When NbFePt$_{2}$ in P4/mmm is calculated with DFT (r2SCAN) (remark: without LO-TO splitting), the top zone-centre optical mode is 201 cm⁻¹.
When magnesium germanium phosphide in I-42d (+0.75% shear deformation between [100] and [001]) is calculated with LC-ωPBE+SOC (remark: without LO-TO splitting), the top zone-centre optical mode is 433 cm⁻¹.
We ran PET-MAD-S 1.6 (machine-learned potential) on nickel germanide in Pmmn (remark: without LO-TO splitting) and found that its top zone-centre optical mode is 298 cm⁻¹.
When Mg$_{3}$RhGa$_{2}$ in Immm (uniaxial strain ε = -2% along [100]) is calculated with MACE-MPA-0 (machine-learned potential) (remark: doubtful: it relaxed to a cell whose proportions differ from the given one's by over 8%; without LO-TO splitting), the top zone-centre optical mode is 276 cm⁻¹.
We ran DFT (r2SCAN) on rock salt zinc(II) oxide in Fm-3m (uniaxial strain ε = -1.5% along [111]) (remark: without LO-TO splitting) and found that its top zone-centre optical mode is 248 cm⁻¹. In experiments on unstrained ZnO (P63mc), the highest zone-centre phonon is 551.7 cm⁻¹ (single crystal, 10 K, inelastic neutron scattering).
When RbFeO6Cl in P312 is calculated with DFT (PBEsol) (remark: without LO-TO splitting), the top zone-centre optical mode is 783 cm⁻¹.
We ran DFT (PBEsol) on TaPdGe2 in P4/nmm (remark: without LO-TO splitting) and found that its top zone-centre optical mode is 261 cm⁻¹.
We ran PET-OMat-S (machine-learned potential) on ZnFeSb in P4/nmm (on the lattice of CuFeSb) (remark: without LO-TO splitting) and found that its top zone-centre optical mode is 233 cm⁻¹.
When Ti$_{4}$AuZn in P4/mmm is calculated with PET-OMat-S (machine-learned potential) (remark: without LO-TO splitting), the top zone-centre optical mode is 293 cm⁻¹.
We ran hybrid DFT (HSE06) on ordered Cd$_{0.8}$Zn$_{0.2}$Se$_{0.4}$Te$_{0.6}$ in Imm2 (remark: without LO-TO splitting) and found that its top zone-centre optical mode is 188 cm⁻¹.
We ran SevenNet-0 (machine-learned potential) on Hf2GaC in P63/mmc (remark: without LO-TO splitting) and found that its top zone-centre optical mode is 523 cm⁻¹.
We ran DFT (PBEsol) on Na$_{3}$Mg$_{2}$BiO$_{6}$ in C2/m (remark: without LO-TO splitting) and found that its top zone-centre optical mode is 548 cm⁻¹.
When Sr2PCl in R-3m is calculated with optB88-vdW (remark: without LO-TO splitting), the top zone-centre optical mode is 247 cm⁻¹.
When ordered Mg$_{0.5}$Cd$_{0.25}$Zn$_{0.25}$Se in R3m (using the Mg$_{2}$CdZnS$_{4}$ cell parameters) is calculated with DFT (r2SCAN) (remark: without LO-TO splitting), the top zone-centre optical mode is 385 cm⁻¹.
We ran DFT (PBEsol) on TiInSb in P4/nmm (remark: without LO-TO splitting) and found that its top zone-centre optical mode is 224 cm⁻¹.
When In$_{2}$Ga$_{4}$P$_{3}$Bi$_{3}$ in P3m1 is calculated with DFT (PBEsol) (remark: without LO-TO splitting), the top zone-centre optical mode is 328 cm⁻¹.
When CdLa$_{3}$O in Pm-3m (+2% strain along [110], no Poisson relaxation) is calculated with DFT (r2SCAN) (remark: without LO-TO splitting), the top zone-centre optical mode is 330 cm⁻¹.
We ran DFT (r2SCAN) on Sr2AgO2Br in R-3m (remark: without LO-TO splitting) and found that its top zone-centre optical mode is 536 cm⁻¹.
When CsPtH$_{2}$ in Cmcm (using the FrPtH$_{2}$ cell parameters) is calculated with PET-MAD-S 1.6 (machine-learned potential) (remark: without LO-TO splitting), the top zone-centre optical mode is 1561 cm⁻¹.
When LaCuNiP$_{2}$ in I-4m2 is calculated with hybrid DFT (HSE06) (remark: doubtful: it relaxed to a cell whose proportions differ from the given one's by over 8%; without LO-TO splitting), the top zone-centre optical mode is 353 cm⁻¹.
We ran DFT (PBEsol) on AuSnSb in F-43m (remark: without LO-TO splitting) and found that its top zone-centre optical mode is 100 cm⁻¹.
We ran DFT (r2SCAN) on ordered Sr$_{0.5}$Ca$_{0.5}$Te in P4/mmm (remark: without LO-TO splitting) and found that its top zone-centre optical mode is 144 cm⁻¹.
When AgCuIn$_{2}$Te$_{4}$ in I-42m (under biaxial strain of -1% in the (001) plane) is calculated with N12 (remark: without LO-TO splitting), the top zone-centre optical mode is 175 cm⁻¹.
When tetradymite-type Sb2SeTe2 in R-3m (at 1 GPa) is calculated with r²SCAN+D3(BJ) (remark: without LO-TO splitting), the top zone-centre optical mode is 187 cm⁻¹. In the lab, Sb2SeTe2 (rhombohedral tetradymite-type, R-3m) at ambient pressure shows a highest zone-centre phonon of 168 cm⁻¹ (300 K, polarised micro-Raman).
When Ba$_{3}$O$_{2}$Se in P-3m1 is calculated with MACE-MPA-0 (machine-learned potential) (remark: without LO-TO splitting), the top zone-centre optical mode is 342 cm⁻¹.
When CaH4O2Br2 in C2/m is calculated with MACE-MPA-0+D3(BJ) (machine-learned potential) (remark: without LO-TO splitting), the top zone-centre optical mode is 3451 cm⁻¹.
We ran MACE-MPA-0 (machine-learned potential) on Ti$_{5}$Cu in Cmmm (remark: doubtful: it relaxed to a cell whose proportions differ from the given one's by over 8%; without LO-TO splitting) and found that its top zone-centre optical mode is 206 cm⁻¹.
When Pt$_{3}$Ni$_{2}$ in C2/m (using the Rh$_{3}$Ni$_{2}$ cell parameters) is calculated with DFT (PBEsol) (remark: without LO-TO splitting), the top zone-centre optical mode is 265 cm⁻¹.
When HgZn$_{5}$Se$_{6}$ in C222 is calculated with Stillinger-Weber (force field) (remark: without LO-TO splitting), the top zone-centre optical mode is 330 cm⁻¹.
When NiSn in P6$_{3}$/mmc is calculated with DFT (r2SCAN) (remark: without LO-TO splitting), the top zone-centre optical mode is 257 cm⁻¹.
We ran DFT (r2SCAN) on LaIrAs in I4$_{1}$md (under biaxial strain of +2% in the (100) plane) (remark: without LO-TO splitting) and found that its top zone-centre optical mode is 234 cm⁻¹.
When TiW$_{6}$ in R-3m is calculated with DFT (PBEsol) (remark: without LO-TO splitting), the top zone-centre optical mode is 295 cm⁻¹.